Computed values

MgZn2O3 (P3m1), at 2 GPa; HSE06@PBE; calculated band gap: 3.00 eV; vs measured: MgZn2O3 (alloy, P63mc): band gap = 3.99 eV (film, optical transmission)
copper(II) selenide (CuSe) (P4/nmm), +1.6% uniaxial deformation along [110]; r2SCAN+rVV10 (remark: without LO-TO splitting); top optical phonon: 238 cm-1; vs measured: unstrained CuSe (hexagonal CuSe, P63/mmc): highest zone-centre phonon = 262 cm⁻¹ (powder, micro-Raman spectroscopy)
ordered Cd0.8Hg0.2Se (I-4m2), +3% biaxial (100) strain at constant perpendicular cell length; r2SCAN; energy relative to the unstrained cell: 16.59 meV/atom; mean in-plane stress, positive in tension: 3.055 GPa
SrZrRu6Si4 (P6/mmm); SevenNet-0 (machine-learned potential); lowest optical phonon at the zone centre (negative if imaginary): -116.3 cm⁻¹
TaMoP2Cl2 (P-6m2), at a pressure of 2 GPa; vdW-DF; volume: 18.9 Å³/atom
K2Co2O3F2 (Cm); PBE+U; energy of formation: -1.94 eV/atom
ordered ZrS1.5Se0.5 (P3m1); PBE+D3(BJ); volume: 22.6 Å³/atom
cubic lead fluoride, (111) biaxial strain, ε = +3%; GW (G0W0@PBE); calculated band gap: 6.18 eV; vs measured: unstrained PbF2 (CaF2 type, Fm-3m): band gap = 5.0 eV (approximate)